NiSiTi (P4/nmm) by MACE-MPA-0 (machine-learned potential) => E_form -0.80 eV per atom
Al3Zn2 (001) surface (C2/m), 17.9 Å thick film by DFT-PBEsol => work function φ 4.26 eV
Bi2GeTe4 (R-3m), nanosheet, N = 2 layers by rVV10 => computed lowest direct bandgap 0.616 eV [observed: bulk Bi2GeTe4 (trigonal, R-3m): band gap = 0.19 eV]
PdS6Ta2 (C2/m), nanosheet, 1-layer slab by DFT (LDA) => density of electronic states g(E) within roughly 0.2 eV on either side of the Fermi level 0.157 states/eV per atom
β-tin Si (I41/amd), (001) surface, 10.5 Å film by SCC-DFTB (tight binding) (remark: doubtful) => computed bandgap 0.00 eV [observed: bulk Si (diamond cubic, Fd-3m): band gap = 1.1 eV]
CoFeNi, slab cut parallel to the (010) plane, ~9 Å thick, indexed on the ordered crystal's axes by DFT-PBEsol => density of electronic states g(E) within roughly 0.2 eV on either side of the Fermi level 1.175 states/eV per atom, spin polarization near EF -68.47 %, highest spin magnetic moment among all atomic sites 2.805 μB
alpha-Ga2O3 (0001) surface, 6.7 Å thick film by optB86b-vdW => computed bandgap 3.14 eV [observed: bulk Ga2O3 (α, corundum, R-3c): band gap = 5.1 eV]
Fe2MnNi3 (001) surface (P2/m), 6.1 Å thick film by DFT-PBEsol => work function φ 5.00 eV